Calculated properties

Na2LaPaS4 (P2/m)
functional: r2SCAN
nearest neighbours (Pa–S): 2.80 Å
nearest neighbours (La–S): 2.89 Å
nearest neighbours (Na–S): 2.91 Å

CeRuGeH2 (Cmcm)
functional: r2SCAN
formation energy: -0.63 eV per atom

Nb2V3Pt (P63/mmc)
functional: r2SCAN
shear modulus: 91.0 GPa
Young's modulus: 240 GPa
Poisson ratio: 0.32
density: 9.66 g/cm³
hydrostatic bulk modulus: 219 GPa
universal anisotropy index: 0.08

Ca5Ag6In (Immm)
functional: r2SCAN
states at the Fermi level: 0.52 per eV per atom

Nb3ZnC (Cmcm)
functional: r2SCAN
elastic constant (C11): 269 GPa
elastic constant (C12): 179 GPa
elastic constant (C13): 162 GPa
elastic constant (C22): 280 GPa
elastic constant (C23): 108 GPa
elastic constant (C33): 334 GPa

CaY3Ru2 (P4/mmm)
functional: r2SCAN
interband ε2 (0.5 eV): 54
interband ε2 (0.75 eV): 31
interband ε2 (1 eV): 27
interband ε2 (1.25 eV): 23
interband ε2 (1.5 eV): 19
interband ε2 (2 eV): 12

La (R-3m)
functional: r2SCAN
mean Bader basin volume (La): 37.5 Å³

Sc4Pd3Sn (R-3m)
functional: r2SCAN
resistivity times mean free path along worst axis: 16.5 ×10⁻¹⁶ Ω m²

Mg2ScHf3N6 (C2/m)
functional: r2SCAN
wavelength (dip in reflectance): 730 nm
reflectance (dip in reflectance): 2 %

V12MnGa3 (Pmmm)
functional: r²SCAN + SOC
spin magnetisation: 0.18 T

ScPd2In3 (Pmc21)
functional: r2SCAN
permittivity at 633 nm (ε1): -8.7
permittivity at 633 nm (ε2): 26

C12H12Cl4CuN2 (P-1)
functional: r²SCAN+rVV10
volume: 11.1 Å³ per atom
experimental value: volume = 11.58 Å³/atom (273 K, diffraction)

FrSnS3 (P-1)
functional: r²SCAN+rVV10
distance to the next valence band: 0.21 eV

Pt2NiAl (P4/mmm)
functional: r2SCAN
bulk modulus: 229 GPa

Ti4CoAu (P4/mmm)
functional: r2SCAN
sizes of spin moments (with spin-orbit coupling, Ti): 0.12 μB
sizes of spin moments (with spin-orbit coupling, Co): 1.22 μB
net spin moment (with spin-orbit coupling): 0.44 μB per formula unit

BaCu2 (I41/amd)
functional: r2SCAN
shear modulus: 19.4 GPa
Young's modulus: 50.6 GPa
Poisson ratio: 0.30
density: 6.00 g/cm³
hydrostatic bulk modulus: 43.0 GPa
universal anisotropy index: 0.02

YSc2P3 (Immm)
functional: r2SCAN
states at the Fermi level per eV per atom of its element (Y 4d): 0.10
states at the Fermi level per eV per atom of its element (Sc 3d): 0.10
states at the Fermi level per eV per atom of its element (P 3p): 0.080

C14H9BrN2O2 (P21)
functional: r²SCAN+rVV10
electrons per atom (filled shells, N 2p): 3.5
band centre from the valence band top (filled shells, N 2p): -4.02 eV
electrons per atom (filled shells, Br 4p): 5.0
band centre from the valence band top (filled shells, Br 4p): -2.16 eV

ScInTeSe (R3m)
functional: HSE06
calculated band gap: 0.28 eV

Sr2Pd3PtIn4 (P-4m2)
functional: r2SCAN
electrons per atom (filled shells, In 5p): 2.2
band centre from the Fermi level (filled shells, In 5p): -2.58 eV

TlU(AsO4)2 (P-3m1)
functional: r²SCAN+U
mean electron effective mass: 2.50 electron masses

La3PdAg2 (Cmmm)
functional: r2SCAN
elastic constant (C11): 76.6 GPa
elastic constant (C12): 50.8 GPa
elastic constant (C13): 47.9 GPa
elastic constant (C22): 83.0 GPa
elastic constant (C23): 52.2 GPa
elastic constant (C33): 83.8 GPa

Bi2PdO4 (Pbca)
functional: r2SCAN
energy above hull: 7 meV/atom
cohesive energy: 3.95 eV/atom
density: 9.22 g/cm³
formation energy with spin-orbit coupling: -0.973 eV/atom
experimental value: Bi2PdO4 (CuBi2O4 type, P4/ncc): density = 8.7 g/cm³

La3Ru8B6 (Fmmm)
functional: r2SCAN
states at the Fermi level per eV per atom of its element (La 5d): 0.28
states at the Fermi level per eV per atom of its element (La 4f): 0.089
states at the Fermi level per eV per atom of its element (Ru 4d): 1.12
states at the Fermi level per eV per atom of its element (B 2p): 0.21

K3GaO3 (C2/m)
functional: r2SCAN
shear modulus: 18.3 GPa
Young's modulus: 48.2 GPa
Poisson ratio: 0.32
density: 3.15 g/cm³
hydrostatic bulk modulus: 42.7 GPa
universal anisotropy index: 1.8

MnVO4 (Cm)
functional: r²SCAN+U
mean electron effective mass: 7.60 electron masses

KAg2MoBr8 (P-1)
functional: r²SCAN+U+rVV10
volume: 28.3 Å³ per atom

Ba2GeAsN (P21/m)
functional: r²SCAN+rVV10
elastic constant (C44): 24.1 GPa
elastic constant (C55): 33.2 GPa
elastic constant (C66): 19.4 GPa
elastic constant (C15): -11.0 GPa
elastic constant (C25): 6.1 GPa
elastic constant (C35): -12.2 GPa

Na3Tl2I5 (R-3m)
functional: r²SCAN+rVV10
volume: 36.4 Å³ per atom

Li3SrP2 (C2/m)
functional: r²SCAN + SOC
valence spin splitting: 0.00 meV
valence spin splitting coefficient α: 0.00 eV Å
conduction spin splitting: 0.00 meV
conduction spin splitting coefficient α: 0.00 eV Å

CuMn5(PO4)4 (P21)
functional: r²SCAN+U
net magnetic moment: 0.00 μB per atom

TlCdPaBr6 (P-31c)
functional: r²SCAN+rVV10
volume: 35.5 Å³ per atom